When manganese nickel nitride (#221) (-0.75% [001] uniaxial strain) is calculated with PBEsol, the volume is 10.3 Å³/atom. When unstrained Mn3NiN (Pm-3m) is measured, the volume is 11.74 Å³/atom (diffraction).
When nickel oxide (#129) is calculated with LDA, the volume is 9.7 Å³/atom. Experimentally, NiO (Fm-3m) has a volume of 9.12 Å³/atom (diffraction).
When AgInAsI (#160) ((11-20) in-plane biaxial strain of -4.5%) is calculated with LDA, the energy relative to the unstrained cell is 28.73 meV/atom and the mean in-plane stress, positive in tension is -3.350 GPa.
We ran LDA on zinc-blende FeN (F-43m) (+1.5% biaxial strain in the (001) plane, other dimensions held) and found that its density of states within about 0.2 eV of the Fermi level is 0.656 states/eV per atom, its mean Fermi velocity is 3.663 10⁵ m/s, its energy relative to the unstrained cell is 8.309 meV/atom and its mean in-plane stress, positive in tension is 9.529 GPa.
We ran PBE on a two-dimensional structure of niobium disulfide (uniaxial strain of -3% in the sheet plane, transverse to the shortest primitive vector) and found that its density of states within about 0.2 eV of the Fermi level is 0.844 states/eV per atom, its energy relative to the unstrained cell is 7.724 meV/atom and its uniaxial stress, positive in tension is -2.607 N/m.
When AgCuAs2Te2 (Pmn21) is calculated with PET-OMat-S (machine-learned potential), the volume is 27.5 Å³/atom.
When Co3NiSb3As5 (#6) is calculated with PET-OMat-S (machine-learned potential), the lowest optical phonon at the zone centre (negative if imaginary) is 64.92 cm⁻¹.
We ran r2SCAN on Sr3VO4 (#221) and found that its magnetic moment is 0.00 μB/atom.
When LiGaOTe (#156) is calculated with PBE, the density is 4.959 g/cm³, the mean distance to the nearest neighbour is 2.380 Å, the lattice constant a is 3.084 Å, the lattice constant c is 8.954 Å and the mean distance from the O site to its 6 nearest neighbours is 2.157 Å.
When a sheet of VReS4 (-1% biaxial strain in its plane) is calculated with BLYP, the electron effective mass is 0.57 m_e.
We ran HSE06 on SiGe (#156) and found that its calculated smallest direct gap is 1.257 eV.
We ran MACE-MPA-0 (machine-learned potential) on Mn2AlSb (P21) (+2% uniaxial strain along [001]) and found that its volume is 15.4 Å³/atom.
We ran PBE on scheelite-type SrMoO4 (I41/a) (+3% uniaxial strain along [001], other dimensions held) and found that its mean distance to the nearest neighbour is 1.933 Å, its shortest distance from Mo to its first shell of neighbours is 1.788 Å and its longest distance from Mo to its first shell of neighbours is 1.788 Å.
We ran LDA on W3MoSe8 (Pmm2) (+1.6% uniaxial strain along [100], other dimensions held) and found that its calculated smallest direct gap is 1.262 eV.
We ran PBE on half-Heusler hafnium nickel tin (#216) and found that its calculated band gap is 0.37 eV. In experiments on it, the band gap is 0.49 eV (roughly, above 200 K, from the activation of conduction, on a single crystal).
We ran HSE06@PBE on AlGa2N3 (Imm2) and found that its calculated band gap is 3.79 eV. Experiment gives AlGa2N3 (alloy, P63mc) a band gap of 4.09 eV (film, photoluminescence peak).
When In2Ga3N5 (C2) is calculated with PBEsol, the volume is 12.9 Å³/atom.
We ran PBEsol on t-zirconia (pressure: 2 GPa) and found that its calculated band gap is 4.01 eV. When ZrO2 (tetragonal, P42/nmc) at ambient pressure is measured, the band gap is 5.8 eV.
We ran PBEsol on CdMnSeTe (#160) (remark: not the ground state) and found that its lattice constant a is 4.362 Å, its lattice constant c is 21.13 Å, its density is 5.351 g/cm³, its mean distance to the nearest neighbour is 2.622 Å, its shortest distance from Se to its first shell of neighbours is 2.579 Å and its longest distance from Se to its first shell of neighbours is 2.633 Å.
We ran PBE on Ni4SiGeO8 (#216) and found that its volume is 9.9 Å³/atom.
When Ti4InAlC2 (#187) is calculated with PET-OMat-S (machine-learned potential), the shear modulus (Hill average) is 97.97 GPa, the Young's modulus (Hill average) is 235.0 GPa, the elastic constant C11 is 278.9 GPa, the elastic constant C12 is 74.37 GPa, the elastic constant C13 is 50.93 GPa and the elastic constant C33 is 263.4 GPa.
We ran PBE on Sr8Rh2Co3 (#99) and found that its formation energy is 0.31 eV/atom.
We ran LDA on CdI2-type platinum diselenide (pressure: 1.5 GPa) and found that its density of states within about 0.2 eV of the Fermi level is 0.252 states/eV per atom.
We ran PBEsol on CdS (P63mc) (at 4.5 GPa) and found that its calculated smallest direct gap is 1.041 eV. In the lab, CdS (zincblende, F-43m) at ambient pressure shows a band gap of 2.53 eV (0 K, direct).